Calculated properties

When an atomically thin sheet of tin zirconium oxide SnZrO<sub>3</sub> [R-3] (2-layer stack) is calculated with rVV10, the electron effective mass is 1.12 electron masses.

When Ba<sub>3</sub>Hf<sub>3</sub>As<sub>2</sub>P<sub>4</sub> [P-1] is calculated with HISS, the calculated band gap is 0.00 eV.

When ordered Sr<sub>0.8</sub>Ca<sub>0.2</sub>S (1 0 0) [I4/mmm] (6.3 Å thick film) is calculated with r2SCAN+rVV10, the surface energy is 1.10 J/m².

When a tungsten-on-chromium substitution (W<sub>Cr</sub>) in V-Cr-Mn compound V<sub>4</sub>CrMn<sub>3</sub> [P4/mmm] (1 in every 4 substituted) is calculated with HISS (remark: doubtful: the average over energy may be far from the value at the Fermi level itself, and can even change the other way), the density of states within about 0.4 eV of the Fermi level is 0.325 states/eV per atom.

When the Yb-Au compound YbAu<sub>3</sub> [Pmmn] is calculated with DFT (r2SCAN) (remark: doubtful), the volume is 19.6 Å³ per atom. When it is measured, the volume is 18.70 Å³/atom (diffraction).

When a tin-on-antimony substitution (Sn<sub>Sb</sub>) (next to 4 Ga) in ordered Ga<sub>0.75</sub>Al<sub>0.25</sub>Sb [C222<sub>1</sub>] (1 in every 16 substituted) is calculated with PET-OMAD-S (machine-learned potential), the substitution energy is 0.64 eV.

We ran PET-OMat-S (machine-learned potential) on an antimony-on-bismuth substitution (Sb<sub>Bi</sub>) (8-fold site) in Ca-Cu-Bi compound CaCuBi<sub>2</sub> [P4/nmm] (1 in every 16 substituted) and found that its substitution energy is -0.08 eV.

We ran r2SCAN+rVV10 on a (1 0 0) slab of V-Ni-Ga compound V<sub>4</sub>NiGa [Cmmm] (3.9 Å thick film) and found that its work function is 4.50 eV.

When the (110) surface of MoCu5 [P4/mmm] (9.0 Å film) is calculated with r2SCAN+D3(BJ), the work function is 4.42 eV.

When the neutral lithium self-interstitial (Li<sub>i</sub>) in Li<sub>2</sub>HgHF<sub>6</sub> [C2/m] (30-atom simulation cell, with respect to the elemental phases) is calculated with DFT (PBEsol), the formation energy is -4.65 eV.

We ran WC on a (1 0 0) slab of magnesium zinc telluride MgZn<sub>2</sub>Te<sub>3</sub> [I-4m2] (6.5 Å thick film) and found that its electron affinity is 3.58 eV.

When In<sub>3</sub>Al<sub>3</sub>As<sub>2</sub>Sb<sub>4</sub> [Cm] is calculated with rev-vdW-DF2 (remark: doubtful: it includes the strain energy of another functional's geometry), the formation energy is -0.13 eV per atom.

We ran DFT (PBEsol) on a neutral Al-on-Cr antisite in CrPt2Al [P4/mmm] (32-atom cell) and found that its density of states within about 0.4 eV of the Fermi level is 0.531 states/eV per atom, its spin polarisation near the Fermi level is 38.40 %, its net spin moment of the cell is 25.13 μB and its largest spin moment on one atom is 3.159 μB.

We ran DFT (PBEsol) on a neutral copper interstitial defect (Cu<sub>i</sub>) in ordered Mg<sub>0.5</sub>Zn<sub>0.5</sub>Co<sub>2</sub>S<sub>4</sub> [F-43m] (28-atom supercell) (remark: doubtful) and found that its net spin moment of the cell is 0.194 μB and its largest spin moment on one atom is 0.045 μB.

When InAlGa3BP6 [No. 8] is calculated with DFT (r2SCAN), the hole mass (harmonic mean over directions) is 0.259 m_e and the energy of mixing from InGa4BP6 and InAl4BP6 in the Cm structure is -0.680 meV/atom.

When the Ce-Hg compound CeHg [Pm-3m] is calculated with SOGGA, the density of states within about 0.2 eV of the Fermi level is 4.865 states/eV per atom, the mean Fermi velocity is 0.953 10⁵ m/s, the spin polarisation near the Fermi level is 79.29 % and the largest spin moment on one atom is 0.934 μB.

When TaV2Ge6 [C222] is calculated with vdW-DF3-opt2, the density of states within about 0.4 eV of the Fermi level is 0.462 states/eV per atom.

We ran DFT (PBEsol) on the Rh-Au-Cu compound RhAuCu<sub>4</sub> [F-43m] and found that its density of states within about 0.4 eV of the Fermi level is 0.465 states/eV per atom.

We ran DFT (PBEsol) on a (0 0 1) slab of iridium indium selenide Ir<sub>4</sub>InSe<sub>8</sub> [F-43m] (15.9 Å thick film) and found that its work function is 5.09 eV.

We ran DFT-LDA on a (1 0 1) slab of Mg-Sc-Au compound MgSc<sub>3</sub>Au<sub>2</sub> [P4/mmm] (13.0 Å thick film) and found that its work function is 3.88 eV.

When a neutral aluminum vacancy (V<sub>Al</sub>) (14-fold site) in Ru-Co-Al compound Ru<sub>5</sub>CoAl<sub>6</sub> [P4/mmm] (24-atom simulation cell, with respect to the elemental phases) is calculated with MACE-MPA-0 (machine-learned potential), the formation energy is 3.96 eV.

When the Hf-Co-Ga compound Hf<sub>2</sub>Co<sub>4</sub>Ga<sub>3</sub> [C2/m] is calculated with DFT (PBEsol), the magnetic moment is 0.11 μB per atom.

We ran vdW-DF3-opt2 on Hf5CuZn4 [P4/mmm] and found that its density of states within about 0.2 eV of the Fermi level is 0.695 states/eV per atom.

When a hydrogen-on-oxygen substitution (H<sub>O</sub>) (site 1 of 2) in Mg<sub>2</sub>SiO<sub>4</sub> [P-3m1] (1 in every 24 substituted) is calculated with optB86b-vdW (remark: doubtful: it includes the strain energy of another functional's geometry), the substitution energy is 7.47 eV.